DFT results

| formula | space group | case | theory | remark | result | experiment |
|---|---|---|---|---|---|---|
| orthorhombic TaPd₂ | Immm, no. 71 | - | HSE06 | without LO-TO splitting | highest zone-center phonon frequency 209 cm-1 | - |
| monoclinic NiAl₅ | C2/m, no. 12 | - | PET-OMAD-S (machine-learned potential) | without LO-TO splitting | highest zone-center phonon frequency 391 cm-1 | - |
| GeC | R-3m | -1% biaxial strain in the (0001) plane | r2SCAN | without LO-TO splitting | highest zone-center phonon frequency 940 cm-1 | - |
| Heusler TaCo₂Al | - | -0.75% uniaxial strain along [110] | r2SCAN | - | net magnetic moment 0.50 μB/atom | unstrained TaCo2Al (Fm-3m): saturation moment per atom = 0.375 μB |
| monoclinic K₅AuBr₄ | C2/m, no. 12 | on the lattice of K5AuCl4 | GW (G0W0 from HSE06) | - | theoretical band gap 5.90 eV | - |
| orthorhombic Hf₂WTiSi₄ | Pmm2, no. 25 | - | HSE06 | - | formation energy -0.32 eV/atom | - |
| Nb2CSb | R-3m | - | PBEsol+DMFT | - | largest lasting moment of a d shell in the paramagnet 0.107 μB; largest instantaneous moment of a d shell 1.701 μB; mass enhancement of the quasiparticles 1.078 | - |
| trigonal La₃Tl₂Ga | P-3m1, no. 164 | - | SOGGA11 | doubtful: the cell isn't fully relaxed | density of states within about 0.4 eV of the Fermi level 0.829 states/eV per atom | - |